Computed values

HfV2O7 (space group Pa-3), +0.8% biaxial strain in the (111) plane
functional: DFT (PBEsol)
average volume per atom: 18 A^3/atom
lab value: unstrained HfV2O7 (Pa-3): volume = 16.77 Å³/atom (diffraction)

HfSF2 (space group P4/mmm)
functional: AM05
bulk modulus B: 104 GPa

TlGaS2 (space group I4/mcm)
functional: GLLB-SC
conduction-band effective mass: 0.34 m_e

Lu₂TaNbO₈ (lutetium tantalum niobium oxide) (space group Immm)
functional: DFT (PBEsol)
theoretical E_gap: 2.4 eV